Computed values

crystal	space group	case	method	remark	result	experimental value
bismuth antimonide	P2/m, monoclinic	+4.5% [001]/[010] shear strain	PBE	-	calculated bandgap 0.00 eV	-
ordered Ge0.5Si2.5N4	Pm, monoclinic	+1% equibiaxial strain in (010), other strain components zero	PBEsol	-	average nearest-neighbor distance 1.753 angstrom; shortest Si–neighbor distance in the first coordination shell 1.732 angstrom; maximum distance from Si to its first-shell neighbors 1.771 angstrom	-
BaMo2As2	I4/mmm, tetragonal	-	SevenNet-l3i5 (machine-learned potential)	-	minimum optical phonon frequency ω_min at the Γ point (imaginary modes negative) 60.17 1/cm	-
gamma-indium(II) selenide	-	+1% axial strain in the [0001] direction	optB88-vdW	-	calculated bandgap 0.18 eV	unstrained InSe (layered bulk crystal, polytype not specified, R3m): band gap 1.35 eV (optical transmission)
filled skutterudite LaFe4P12	-	+2.25% equibiaxial strain in (001), other strain components zero	LDA	doubtful	mean density of states in a window of roughly ±0.4 eV centred on E_F 0.298 states/eV per atom	-
LaFeSe3	Pm-3m, cubic	-	PBE	-	theoretical density 6.307 g/cm^3; average nearest-neighbor distance 2.623 angstrom; unit-cell parameter a 4.844 angstrom; mean Se-site bond distance (CN = 2) 2.422 angstrom	-
BaPbCu4O4	I-4m2	-	MS2	doubtful: it includes the strain energy of another functional's geometry	ΔE_f -1.01 eV/atom	-
barium zirconium trisulfide	P6_3/mmc, hexagonal	-	PBEsol	-	ΔE_f -1.84 eV/atom	-
ordered In0.5Al0.5As0.5Sb0.5	Pmm2, orthorhombic	-	LDA	-	calculated E_g (direct) 0.265 eV	-
molybdenum monoboride	I4_1/amd, tetragonal	(001) in-plane biaxial strain of -2.4%	LDA	doubtful	strain energy 25.95 meV atom⁻¹	-
Fe2Ru3Ni3	Pmmm, orthorhombic	-	PET-OMat-S (machine-learned potential)	-	G_VRH 99.36 GPa; E_Hill 257.8 GPa	-
ordered Hg0.5Zn0.5S	R3m, rhombohedral	-	HSEsol	-	calculated E_g (direct) 1.354 eV	-
L12 Pt3Ga	-	-	PBE+rVV10L	-	volume per atom 15.1 Å3/atom	Pt3Ga (P4/mbm): volume 14.76 Å³/atom (diffraction)
W3NbGe2Si6	C2/m, monoclinic	-	SevenNet-l3i5 (machine-learned potential)	-	volume per atom 14.4 Å3/atom	-
Li8HfO6	R-3, rhombohedral	(11-20) in-plane biaxial strain of +2.4%	PBE	-	calculated E_g (direct) 5.436 eV	-
Al7PAs6	Imm2	-	GFN1-xTB (tight binding)	-	volume per atom 21.6 Å3/atom	-